DFT results

RhTaSi (Pnma, no. 62) was studied in r²SCAN, with faces that a learned potential relaxed and DFT didn't, where its 5 nm particle formation energy from slabs optimized with a machine learning potential rather than DFT equals -0.552 eV atom⁻¹.
Within a hybrid's calculation of manganese's light (HSE06 ΔSCF on r²SCAN+U's structure, scaled to measurement), BaZnP2O7 (P-1) is found to have an E_em(Mn²⁺) of 1.778 eV.
Within r²SCAN+rVV10, the (100) surface of spinel Y2CdSe4 (Fd-3m) (remark: may be polar) is found to have a specific surface energy of 0.77 J/m2.
Within r²SCAN+U, Mn₃NiMgO₈ (R3̄m, no. 166) is found to have a calculated band gap E_g of 2.13 eV.
C₄O₂S₄ (P2₁/c, no. 14) was studied in DFT (r2SCAN), where its r2SCAN electronic dielectric constant equals 3.53.
BaLiN (Pnma, no. 62) was studied in hybrid DFT (HSE06), where its calculated minimum direct energy gap equals 1.31 eV.
Within DFT (r2SCAN), the (101) surface of ZrCuSn (Pnma) (remark: on (101), with the saddle 0.54 eV below the gas) is found to have a H₂ dissociation barrier starting from the gas-phase molecule at the r2SCAN level of 0 eV.
ordered Cd₀.₂₅Zn₀.₇₅O (Pmn2₁, no. 31) was studied in hybrid DFT (HSE06), where its enthalpy of formation equals -1.40 eV atom⁻¹.
Within r²SCAN+rVV10, MnGaF5 (C2/c) is found to have an enthalpy of formation of -2.91 eV atom⁻¹.
Within r²SCAN+rVV10, Ti4CoPd (P4/mmm) is found to have an enthalpy of formation of -0.35 eV atom⁻¹.
WSr₂O₅ (Pnma, no. 62) was studied in r²SCAN+rVV10, where its enthalpy of formation equals -3.02 eV atom⁻¹.
Ag₂GeSe₂S (Cmc2₁, no. 36) was studied in r²SCAN+rVV10, where its cell volume per atom equals 23.9 Å^3/atom.
SnSc₄Te₄ (C2/m, no. 12) was studied in DFT (r2SCAN), where its cell volume per atom equals 28.3 Å^3/atom.
SrCd3O4 (Cmmm) was studied in hybrid DFT (HSE06), where its calculated minimum direct energy gap equals 1.43 eV.
Within DFT (LDA), HfSc₄N₅ (Immm, no. 71) is found to have a net magnetization of 0.00 μ_B/atom.
Within DFT (r2SCAN), the (021) surface of ScGe2 (Cmcm) is found to have an E_vac − E_F of 4.70 eV.
A neutral O vacancy in Ti6O7 (P-1) was studied in DFT (r2SCAN), where its net moment change per monovacancy (ΔM_vac) equals 1.74 Bohr magnetons.
Within hybrid DFT (HSE06), Ag2ZnSnS4 (I-42m) is found to have a calculated minimum direct energy gap of 1.40 eV, a calculated electronic band gap E_g with SOC included of 1.39 eV, a volumetric mass density of 4.72 g/cm^3 and a formation energy ΔE_cp relative to the most competing phases of 19 meV/atom. Experiment gives Ag2ZnSnS4 (pirquitasite, I-4) a density of 4.822 g/cm³ (calculated from X-ray cell, X-ray diffraction).
SnCu₈Sr₇O₁₆ (Cm, no. 8) was studied in r²SCAN+U, where its maximum local magnetic moment equals 0.47 Bohr magnetons, its magnetization equals 0.06 T, its magnitude of the spin polarization at the Fermi level equals 100 % and its energy of the lowest non-ferromagnetic order relative to the ferromagnetic state equals -48.3 meV per magnetic atom.
AlAg₂BS₄ (I4̄, no. 82) was studied in DD-RSH-CAM with spin-orbit coupling, where its calculated band gap E_g equals 3.70 eV.
BeHg₃Se₄ (I4̄2m, no. 121) was studied in hybrid DFT (HSE06), where its calculated minimum direct energy gap equals 0.80 eV and its calculated electronic band gap E_g with SOC included equals 0.67 eV.
Within r²SCAN+rVV10, Rh₃YB₂ (P6/mmm, no. 191) is found to have a shear elastic modulus of 117 GPa and a modulus of elasticity of 301 GPa.
AgCu₃ (P4/nmm, no. 129) was studied in BEEF-vdW, where its enthalpy of formation equals 0.05 eV atom⁻¹.
Within r²SCAN+U, MnTl₃O₄ (P6₃, no. 173) is found to have a cell volume per atom of 21.0 Å^3/atom.